Calculated properties

CsRbCa2As2 (cesium rubidium calcium arsenide) (P4mm, no. 99) (at the lattice parameters of CsRbCa2P2) was studied in RS-DDH, where its computed smallest direct gap equals 2.685 eV.
Cs2Te5 (C2/m) (on the lattice of Rb2Te5) was studied in HSE06, where its computed smallest direct gap equals 1.261 eV.
Within RS-DDH, NaCdIrH6 (sodium cadmium iridium hydride) (F-43m, no. 216) (at the lattice parameters of NaMgIrH6) is found to have a computed smallest direct gap of 5.670 eV.
Within HSE06+D3(BJ), wurtzite beryllium selenide (P63mc, no. 186) is found to have a computed smallest direct gap of 5.046 eV. In experiments on BeSe (zincblende, F-43m), the smallest direct gap is 5.5 eV (direct gap at zone centre).
Within r²SCAN, zinc-blende GaN (F-43m) (+1.5% shear strain between [110] and [001]) is found to have a computed smallest direct gap of 2.115 eV. When unstrained GaN (cubic, F-43m) is measured, the band gap is 3.3 eV.
ordered Mg0.25Hg0.75S (P-43m, no. 215) was studied in rSCAN, where its computed smallest direct gap equals 0.774 eV.
Within AM05, Ba2CaV2O8 (barium calcium vanadium oxide) (R-3m, no. 166) is found to have a computed smallest direct gap of 4.031 eV.
Within HSE06+D3, Bi2OS2 (P4/nmm, no. 129) (shear strain of +4.5% between the [001] and [100] directions) is found to have a computed smallest direct gap of 1.151 eV, an energy relative to the unstrained cell of 1.604 meV/atom and a shear stress of 0.588 GPa. When unstrained Bi2OS2 (tetragonal layered, CeOBiS2 type, P4/nmm) is measured, the band gap is 0.99 eV (powder, diffuse reflectance).
Cd3Hg3S4Te2 (P3m1, no. 156) was studied in TASK (remark: doubtful: the gap is so narrow that the bands may be crossed or inverted), where its computed smallest direct gap equals 0.097 eV.
Within evGW@r2SCAN, HgCd3S2Se2 (Pmm2, no. 25) is found to have a computed smallest direct gap of 1.199 eV.
Within HSE06, BeZnSe2 (beryllium zinc selenide) (P-4m2, no. 115) (-2% [001] uniaxial strain) is found to have a computed smallest direct gap of 3.562 eV.
CuAlSiSe4 (I-4, no. 82) was studied in r²SCAN, where its computed smallest direct gap equals 2.253 eV.